First-principles data

Crystal, Symmetry, System, lab value, Functional, Remark, Result
Zn4MgS4Se, Imm2, -, -, DFT-PBEsol, -, volume 20.5 Å³ per atom
Ga3AlGeAs2Se, Cm, -, -, DFT-HSE06, -, volume 23.5 Å³ per atom
KTe, Pbam, "(001) biaxial strain, ε = -0.8%", unstrained KTe (P63/mmc): volume 42.70 Å³/atom (diffraction), PET-MAD-S 1.6 (machine-learned potential), -, volume 35.2 Å³ per atom
Al5As4Sb, R3m, on the lattice of Ga5As4Sb, -, evGW0@PBEsol, -, calculated smallest direct gap 1.857 eV
NiNaO2, P21/c, shear strain of +4.5% between the [100] and [010] directions, "unstrained NiNaO2 (monoclinic Jahn-Teller distorted layered structure, C2/m): ordered moment 1 μB (powder, for Ni, neutron diffraction)", GAM, -, density of states within about 0.2 eV of the Fermi level 0.219 states/eV per atom; spin polarisation near the Fermi level 99.25 %; largest spin moment on one atom 0.704 μB
GaCu5, Cmmm, +2% biaxial (001) strain at constant perpendicular cell length, -, DFT-r2SCAN, without LO-TO splitting, top optical phonon 217 cm⁻¹
GaTa4Si, I422, -, -, DFT-PBEsol, -, bulk modulus 217 GPa
InSrK2, P4/mmm, -, -, DFT-r2SCAN, doubtful, mean Fermi velocity 2.947 10⁵ m/s
LuNi2Si2, I4/mmm, -, -, DFT (LDA), -, density of states within about 0.2 eV of the Fermi level 0.597 states/eV per atom
SrNa2GeBr6, R3, -, -, MVS, doubtful, hole mass (harmonic mean over directions) 3.288 m_e
1T-SnS2, -, shear strain of +2.25% between the [0001] and [11-20] directions, "unstrained SnS2 (hexagonal, P-3m1): band gap 2.3 eV", HSE06+D3, -, calculated band gap 2.47 eV
Pt3Hf2Sc, P4/mmm, -, -, PET-OMAD-S (machine-learned potential), -, lowest optical phonon at the zone centre (negative if imaginary) 43.59 cm⁻¹
ordered AlP0.25As0.75, Pmm2, -, -, AM05, -, mean electron mass 0.30 electron masses
Cs2RbWCl6, Fm-3m, -, -, DFT-PBEsol, -, energy of formation -1.43 eV per atom
Lu2SbTe, P4/mmm, -, -, OFR2, -, density of states within about 0.2 eV of the Fermi level 0.354 states/eV per atom; mean Fermi velocity 7.506 10⁵ m/s
V4WSc, F-43m, -, -, PET-OMAD-S (machine-learned potential), without LO-TO splitting, top optical phonon 363 cm⁻¹
rhombohedral NbKO3, R3m, -, -, DFT-HSE06, -, calculated band gap 3.69 eV
ZrLiNaF6, P312, -, -, DFT-r2SCAN, -, static permittivity 8.2
BiInCd2O6, R3, -, -, DFT-HSE06, -, calculated smallest direct gap 1.444 eV
SnZrBa2O6, Fm-3m, at p = 4 GPa, "BaZr0.5Sn0.5O3 (alloy, Pm-3m) at ambient pressure: band gap 4.2 eV (UV-vis diffuse reflectance at room temperature)", DD-RSH-CAM, -, calculated smallest direct gap 7.502 eV
Ba, Im-3m, -, -, DFT (LDA), -, density of states within about 0.2 eV of the Fermi level 1.235 states/eV per atom; mean Fermi velocity 4.075 10⁵ m/s
SnZr2, Cmmm, -, -, SevenNet-0 (machine-learned potential), without LO-TO splitting, top optical phonon 144 cm⁻¹
Pb4ZnSe2Te3, I-4m2, -, -, DFT (LDA), doubtful: it includes the strain energy of another functional's geometry, energy of formation -0.15 eV per atom
Al3In2P4As, R3m, -, -, DFT-PBEsol, -, volume 22.8 Å³ per atom